DFT results

[HSE] AgCu in Pmma, no. 51: computed energy band gap = 0.00 eV
[MACE-MPA-0 (machine-learned potential)] Sr4Ni3As in Pmm2: enthalpy of formation = -0.30 eV per atom
[GGA-PBEsol] BAl3P3As in P3m1, no. 156 (remark: without LO-TO splitting): highest phonon wavenumber at q = 0 (without LO–TO splitting) = 684 cm-1
[DFT-LDA] hexagonal close-packed Al (remark: doubtful: the k-mesh, or the interpolation on it, may be too coarse): V/N = 15.9 Å3/atom; vs measured: Al (Fm-3m): volume 16.60 Å³/atom (diffraction)
[GGA-PBEsol] tetragonal scheelite NbLuO4, (001)-plane biaxial strain: +2.4%: conduction-band effective mass = 2.04 m_e
[MACE-MPA-0 (machine-learned potential)] InAlW2O8 in P-3m1: K0 = 44 GPa
[HSE] Ga2AlB2N5 in Imm2, +5.4% shear strain between [010] and [001]: strong optical absorption onset E_onset at 10 μm⁻¹ = 5.489 eV, power reflection coefficient at 589 nm = 13.93 %, real part of the complex refractive index at 589 nm = 2.191, extinction coefficient at 589 nm = 0.000, real part of the complex refractive index at 193 nm = 2.681, extinction coefficient at 193 nm = 0.364
[PET-MAD-S 1.6 (machine-learned potential)] GaPt2Mg2 in Immm, no. 71: lowest optical phonon frequency at Γ (imaginary shown as negative) = 90.53 cm-1
[r²SCAN+SOC] W3Co2Al3 in P-62m, +2.4% biaxial strain in the (11-20) plane: V/N = 14.6 Å3/atom
[PET-MAD-S 1.6 (machine-learned potential)] Ta4V3 in P6/mmm: enthalpy of formation = -0.04 eV per atom
[DFT-LDA] NbWSe5 in P21/m: electronic density of states near the Fermi level (within about 0.4 eV) = 0.216 states/eV per atom
[PET-OMat-S (machine-learned potential)] Cd3AuCa in I4mm, no. 107: G_VRH = 9.05 GPa, aggregate Young's modulus Y (VRH) = 25.47 GPa, C11 = 43.97 GPa, C12 = 43.30 GPa, C13 = 39.37 GPa, C33 = 97.45 GPa